Simulation summary

We ran DFT (PBEsol) on Ba₃Sc₄O₉ (R3̄) (-1% biaxial strain in the (0001) plane) (remark: doubtful: the cell's symmetry or starting geometry may have kept it from a lower structure) and found that its total energy per atom referenced to zero strain is 3.009 meV/atom.

When NiBr2 (Pa-3) is calculated with r2SCAN meta-GGA (remark: not the ground state; doubtful), the near-Fermi-level density of states (DOS, window half-width ≈ 0.4 eV) is 0.889 states/eV per atom, the C11 is 63.51 GPa, the C12 is 68.35 GPa and the C44 is 14.19 GPa.

When Ba₂Mg₄CoPt (Amm2) (Amm2 order with 44% unlike pairs) is calculated with MACE-MPA-0 (machine-learned potential), the atomic volume is 26.9 A^3/atom.

We ran r2SCAN+D3(BJ) on GaAs5Se6Te3 (P3m1) and found that its unit-cell edge length a is 3.858 Å, its cell parameter along the c axis is 28.24 Å, its crystal density is 5.934 g/cm^3, its average nearest-neighbor distance is 2.683 Å, its min. Te–1NN distance is 2.927 Å and its distance from tellurium to the furthest atom in its first coordination sphere is 2.945 Å.

When B2 MgY (Pm3̄m) is calculated with r2SCAN meta-GGA, the atomic volume is 27.7 A^3/atom. As measured, MgY (Pm-3m) has a volume of 27.65 Å³/atom (diffraction).

When Ag₂InF₅ (Cmcm) (+1% biaxial strain in the (010) plane) is calculated with PBE0, the calculated smallest direct gap is 3.841 eV.

We ran DFT (PBEsol) on Hf₂FeCu (P4/mmm) and found that its Debye temperature from elastic constants is 275.2 K.

When TaGe (Cmmm) is calculated with r2SCAN meta-GGA, the atomic volume is 19.3 A^3/atom.

We ran r2SCAN meta-GGA on SrPbCu₄O₆ (C2/m) (-1.5% uniaxial strain along [100]) and found that its total energy per atom referenced to zero strain is 2.044 meV/atom and its σ_uniaxial (tensile > 0) is -3.171 GPa.

We ran DFT (PBEsol) on HfGeO4 (P-4m2) and found that its average electron effective mass is 0.25 m0.

When K₂MnS₂ (Ibam) (+1.5% uniaxial strain along [100]) is calculated with MACE-MPA-0+D3(BJ) (machine-learned potential), the total energy per atom referenced to zero strain is 0.362 meV/atom and the σ_uniaxial (tensile > 0) is 0.297 GPa.

When chalcopyrite CuInSe₂ is calculated with DFT (PBEsol), the atomic volume is 24.1 A^3/atom. Experimentally, CuInSe2 (I-42d) has a volume of 24.29 Å³/atom (diffraction).

We ran OFR2 on MgZrF₆ (P4/mmm) (+1.6% biaxial strain in the (001) plane) and found that its atomic volume is 17.0 A^3/atom.

When Zr2Nb2FeCo (P4212) is calculated with PET-OMat-S (machine-learned potential), the lowest zone-centre optic mode frequency (negative when imaginary) is 76.55 cm⁻¹.

We ran r2SCAN+SOC on Pt₂Ni₃Pb₄ (P3m1) (at 3 GPa) and found that its calculated bandgap energy is 0.00 eV.

We ran DFT-LDA on Sc₃Ir₂Hg₃ (P6̄2m) (on the lattice of Sc3Ir2Ag3) and found that its near-Fermi-level density of states (DOS, window half-width ≈ 0.2 eV) is 0.713 states/eV per atom.

We ran r2SCAN meta-GGA on InBi (P-6m2) (remark: doubtful: the k-mesh, or the interpolation on it, may be too coarse) and found that its unit-cell edge length a is 3.401 Å, its cell parameter along the c axis is 5.943 Å and its average nearest-neighbor distance is 3.401 Å.

When Sc3InGa2Al4As10 (C2) is calculated with HSE06 hybrid DFT, the E_form is -0.68 eV/atom.

We ran HSE06 hybrid DFT on NaCdBr3 (R-3) and found that its calculated smallest direct gap is 4.335 eV.

We ran HSE06+D3 on tetragonal BiOBr (P4/nmm) (-4.5% biaxial strain in the (001) plane) and found that its absorption edge at α = 10 μm⁻¹ is 4.755 eV, its reflectivity R(λ = 589 nm) is 16.86 %, its RI at 589 nm is 2.393, its absorption index k at 589 nm is 0.000, its RI at 193 nm is 2.767 and its absorption index k at 193 nm is 1.802. As measured, BiOBr (layered BiOBr, P4/nmm) has a refractive index of 2.2 (nanostructure, at 1550 nm, in the basal plane, spectral ellipsometry).

We ran HSE06 hybrid DFT on Mg₃P₂ (C2/m) (-2.4% biaxial strain in the (001) plane) and found that its atomic volume is 19.2 A^3/atom. As measured, unstrained Mg3P2 (Pn-3m) has a volume of 20.75 Å³/atom (diffraction).

When C₂INO (P1̄) is calculated with r2SCAN+rVV10, the orientationally averaged effective hole mass (harmonic average) is 1.734 m0.

When HfPt2Se6 (C2/m) is calculated with r2SCAN+D3(BJ), the mean distance between the hafnium site and the 6 closest atoms is 2.659 Å.

When W₄Ni (I4/m) (-2% biaxial strain in the (001) plane) is calculated with DFT (PBEsol), the atomic volume is 14.6 A^3/atom.

We ran HSE06 hybrid DFT on TiNi₃Au₂ (Cmmm) and found that its atomic volume is 13.5 A^3/atom.

We ran HSE06 hybrid DFT on K2NiF4-type Ca₂SiO₄ (at 4 GPa) and found that its ΔV/V is -2.200 %.

We ran r2SCAN meta-GGA on CaScSb₂ (I4/mmm) (+1.2% biaxial strain in the (001) plane) and found that its strain perpendicular to the (001) plane is -0.596 %.

When Ca₂TeF₂ (P3̄m1) is calculated with AM05, the average electron effective mass is 0.55 m0.

When YPd5Al2 (I4/mmm) (at 15 GPa) is calculated with r2SCAN meta-GGA, the ΔV/V is -7.879 %.

When Mg2Zn2SSe2Te (Amm2) is calculated with r2SCAN meta-GGA, the atomic volume is 25.1 A^3/atom.

We ran rev-vdW-DF2 on InAlSb₂ (R3m) (+2% biaxial strain in the (0001) plane) and found that its lowest zone-centre optic mode frequency (negative when imaginary) is 35.94 cm⁻¹.

When FeCo₃Al₂ (P4/mmm) (+1% uniaxial strain along [001], other dimensions held) is calculated with WC, the net magnetization is 0.85 μ_B/atom.